Crystal, Space group, System, Functional, Bulk modulus [GPa], expt.
trigonal tellurium, -, -, r2SCAN, 16, "bulk modulus 23 GPa (298 K, isothermal)"
tetragonal Ni2PdAu, "I-4m2, no. 119", -, EAM (force field), 143, -
tetragonal sodium (Na), "I4/mmm, no. 139", -, PET-OMat-S (machine-learned potential), 8, "Na (Im-3m): bulk modulus 6.3 GPa (299 K, direct isothermal compression)"
orthorhombic SnPbCs2I6, "Pmc2_1, no. 26", -, PET-OMAD-S+D3(BJ) (machine-learned potential), 17, -
tetragonal NbHfSr2O6, "P4/mmm, no. 123", -, PBEsol, 179, -
hexagonal HfIn2CdO6, "P-6m2, no. 187", -, SevenNet-l3i5 (machine-learned potential), 118, -
ε-InSe, P-6m2, -, LDA, 29, "InSe (γ, R3m): bulk modulus 24 GPa (single crystal, single-crystal XRD)"
orthorhombic Mg2Sb3AsO12, "Cmm2, no. 35", -, r2SCAN, 192, -
trigonal HgCdMgSe3, "P3m1, no. 156", -, PBEsol+D3(BJ), 54, -
tetragonal InRbH4, "I-4m2, no. 119", -, PBEsol, 10, -
rhodium metal (Rh), -, -, PBEsol, 297, "bulk modulus 276 GPa (fcc, 298 K, annealed)"
wurtzite GaN, P63mc, on the lattice of AlN, PW91, 322, unstrained GaN (P63mc): bulk modulus 180 GPa
orthorhombic Sn2SSe, "Pmc2_1, no. 26", -, r2SCAN+rVV10, 32, -
cubic In3ZrN4, "Pm-3m, no. 221", -, LDA, 184, -
niobium metal (Nb), -, -, RPBE, 167, bulk modulus 169 GPa (bcc)
wurtzite SiGe, "P6_3mc, no. 186", -, MACE-MPA-0 (machine-learned potential), 77, -